Computed values

## Al5P2As2Bi in R3m, No. 160, biaxial ε_∥ = -1.5%, (0001) plane
r2SCAN results
average volume per atom: 23.0 A^3/atom

## CuGeAsTe in R3m
HSE12+SOC results
average volume per atom: 24.5 A^3/atom

## MoAs2 in C2/m, No. 12
HSE06 results
calculated energy band gap: 0.00 eV
measured: band gap 0 eV (a metal, no gap)

## ScAuCo4 in F-43m, No. 216
PBEsol results
DOS within ~0.2 eV of E_F: 1.291 states/eV per atom
spin polarization near E_F: -80.14 %
G_Hill: 76.36 GPa
isotropic Young's modulus in the Voigt–Reuss–Hill (VRH) scheme: 201.5 GPa
elastic stiffness c11: 276.6 GPa
elastic stiffness c12: 140.7 GPa

## Be2ZnHgS4 in P-42m, No. 111
HSE06 results
calculated energy band gap: 2.97 eV

## Mg3CdO4 in P4/nmm, No. 129
SevenNet-0 (machine-learned potential) results
remark: without LO-TO splitting
highest-frequency Γ mode without LO–TO splitting: 597 1/cm

## M-YTaO4 in C2/c, No. 15
mTASK results
calculated energy band gap: 5.47 eV
measured: band gap 5.0 eV (transmittance)

## Cd3PCl3 in Pm
WC results
formation enthalpy: -0.73 eV per atom

## NiCoO2 in R-3m, No. 166, (0001) plane strained biaxially by +3.6%, remaining dimensions unchanged
HSE06 results
calculated energy band gap: 0.00 eV

## InGa5P4As2 in P3m1, No. 156
GFN1-xTB (tight binding) results
average volume per atom: 23.3 A^3/atom

## NbW2Mo9 in Immm, No. 71, biaxial ε_∥ = +1.5%, (010) plane
PBEsol results
frequency of the lowest Γ-point optical mode (negative values denote imaginary frequencies): 132.9 1/cm

## Ta2NbAu in P4/mmm, No. 123
r2SCAN results
average volume per atom: 17.7 A^3/atom

## Mg2TiCu in I4/mmm
r2SCAN results
formation enthalpy: 0.04 eV per atom

## KZnSb in F-43m, No. 216
LDA results
bulk modulus: 38 GPa

## Cs2SrZnBi2 in P-4m2
r2SCAN results
ρ_calc: 5.445 g cm⁻³
avg. NN distance r_NN: 3.463 Å
unit-cell parameter a: 5.271 Å
cell length c: 9.186 Å
mean bond length between the Zn site and its 4 nearest neighbours: 3.200 Å

## BaCaAuP in F-43m, No. 216
PBEsol results
bulk modulus: 50 GPa